Computed values

At the r²SCAN level, tellurium substituting for phosphorus (Te_P) in chalcopyrite-type CuPN2 (site fraction 1/8) shows a total spin magnetic moment of the cell of 1 μ_B and a largest on-site spin moment of 0.143 μ_B.
According to r2SCAN+D3(BJ), barium substituting for strontium (Ba_Sr) (14-fold site) in Sr3Ag2 (R-3) (5.56% Ba-doped) has a density of states within about 0.4 eV of the Fermi energy of 0.738 states/eV per atom.
At the r2SCAN+SOC level, sodium substituting for zirconium (Na_Zr) in ZrTiIr2Co2Zn2 (P-4m2) (site fraction 1/4) shows a density of states within about 0.4 eV of the Fermi energy of 0.421 states/eV per atom.
Experiment gives RuAl2 (Fddd) a band gap of 0.3 eV (polycrystal, 95% dense, Arrhenius fit of resistivity above 500 K). According to r2SCAN0, RuAl2 (I4/mmm) (remark: doubtful) has a calculated largest energy gap near the Fermi level of 1.263 eV and a calculated ε(lowest unoccupied) − ε(highest occupied) of 1.263 eV.
At the r²SCAN level, Ge5C (P-3m1) shows an a of 3.783 Å and a c of 18.58 Å.
According to DFT-LDA, a two-dimensional crystal of Ge2O3 (R-3) (1-layer) has a directional harmonic mean hole mass ⟨1/m_h*⟩⁻¹ of 1.237 mₑ.
According to HSE, the LaMnFeSi2(100) surface (I-4m2) (4.0 Å thin film) (remark: doubtful: it includes the strain energy of another functional's geometry) has a specific surface energy of 1.52 J/m^2.
At the PET-OMAD-S (machine-learned potential) level, a neutral Cs vacancy (next to 4 Bi and 7 Cs) in Cs5KBi2 (P-6m2) (32-atom cell, from the pure elements) shows a defect formation enthalpy ΔH_f of 0.70 eV.
At the r2SCAN+rVV10 level, a two-dimensional crystal of Ga4Se3S (C2/m) (2 monolayers) shows a CBM depth below vacuum of 3.80 eV.
At the DFT-LDA level, CuSbS2 (C2/c) shows a density of states within about 0.2 eV of the Fermi energy of 0.245 states/eV per atom.
At the AM05 level, C49 ZrSi2 shows a density of states within about 0.4 eV of the Fermi energy of 0.254 states/eV per atom.
At the DFT-LDA level, the (101) surface of Sc2Sb (P4/nmm) (14.7 Å film) (remark: doubtful: it includes the strain energy of another functional's geometry) shows a specific surface energy of 1.61 J/m^2.
At the DFT-LDA level, palladium substituting for platinum (Pd_Pt) in Ta4Pt (I4/m) (site fraction 1/5) shows a density of states within about 0.4 eV of the Fermi energy of 0.791 states/eV per atom.
According to r2SCAN+D3(BJ), Mo4S5Se3 (P3m1) has an a of 3.219 Å and a c of 25.16 Å.
According to HSE, Ga8N2AsP3Sb2 (C2) has a cell volume per atom of 19.5 A^3/atom.
At the r²SCAN level, cerium substituting for tantalum (Ce_Ta) (site 2 of 2) in 6R-TaS2 (site fraction 1/8) (remark: doubtful: it includes the strain energy of another functional's geometry) shows a ΔE_sub of 0.04 eV.
At the r²SCAN level, Hf3C2Si (P63/mmc) shows a density of states within about 0.4 eV of the Fermi energy of 0.259 states/eV per atom.
According to GGA-PBEsol, the LaPdGeP(100) surface (P4/nmm) (8.3 Å thin film) has a specific surface energy of 1.24 J/m^2.
According to r²SCAN, Cd substituting for Li (8-fold site) in Li9NS3 (Pm-3m) (1 in 36) has a total spin magnetic moment of the cell of 1 μ_B and a largest on-site spin moment of 0.104 μ_B.
According to r2SCAN+rVV10, the (110) surface of zinc-blende CdSe (F-43m) (4.3 Å film) (remark: doubtful: it includes the strain energy of another functional's geometry) has a specific surface energy of 0.40 J/m^2.
According to vdW-DF2, the neutral zirconium vacancy (V_Zr) (site 3 of 4) in HfZr5N3 (Cmmm) (pure-element reservoirs, 36-atom supercell) (remark: doubtful: it includes the strain energy of another functional's geometry) has a defect formation enthalpy ΔH_f of 2.75 eV.
At the rev-vdW-DF2 level, the InSn(001) surface (Pmmn) (6.7 Å thin film) (remark: doubtful) shows a vacuum work function of 4.39 eV.
At the HSE level, tin substituting for arsenic (Sn_As) in Ga2AlAsSb2 (C222) (25% Sn-doped) shows a calculated largest energy gap near the Fermi level of 0.375 eV and a calculated ε(lowest unoccupied) − ε(highest occupied) of 0.000 eV.
At the r²SCAN level, Si substituting for P (site 6 of 6) in InGa2AlP4 (Amm2) (1 in 16) shows an a of 3.922 Å, a lattice constant b of 7.865 Å, a c of 22.53 Å, a mean distance between the dopant and its 4 nearest neighbours of 2.428 Å and a ΔV_atom/V_atom of 0.719 %.
According to MS0, Ba2AgSbO6 (I4/m) has an electron effective mass of 2.97 mₑ.
In experiments on ZrO2 (phase not stated), the refractive index is 2.2 (average index). According to revPBE0, ZrO2 (Pnma) has a photon energy at which the absorption coefficient reaches 10 μm⁻¹ of 7.095 eV, an optical reflectance for 589 nm light of 10.01 %, a refractive index n (λ = 589 nm) of 1.925, a 589 nm extinction coefficient of 0.000, a refractive index n (λ = 193 nm) of 2.405 and a 193 nm extinction coefficient of 0.000.
At the r2SCAN+rVV10 level, In5Ga2N7 (I-4m2) shows a formation energy of -0.26 eV/atom.
According to LC-ωPBE, molybdenum substituting for tungsten (Mo_W) in Rb3NaW2O8 (P-3m1) (site fraction 1/6) has a calculated largest energy gap near the Fermi level of 11.95 eV and a calculated ε(lowest unoccupied) − ε(highest occupied) of 11.95 eV.
According to rVV10, selenium substituting for sulfur (Se_S) in tungstenite (WS2) (P63/mmc) (site fraction 1/16) has a ΔE_sub of 0.68 eV.
At the MS0 level, the Pt2CuIn4(11-20) surface (R-3m) (10.7 Å thin film) (remark: doubtful: it includes the strain energy of another functional's geometry) shows a specific surface energy of 0.96 J/m^2.
At the SOGGA level, the (11-20) surface of Ti4GaC2S (P-6m2) (7.8 Å film) shows a density of states within about 0.2 eV of the Fermi energy of 0.637 states/eV per atom.
At the HSE03 level, manganese substituting for iron (Mn_Fe) in calcite-type FeBO3 (site fraction 1/8) shows a calculated ε(lowest unoccupied) − ε(highest occupied) of 1.372 eV, a total spin magnetic moment of the cell of 1 μ_B and a largest on-site spin moment of 4.243 μ_B.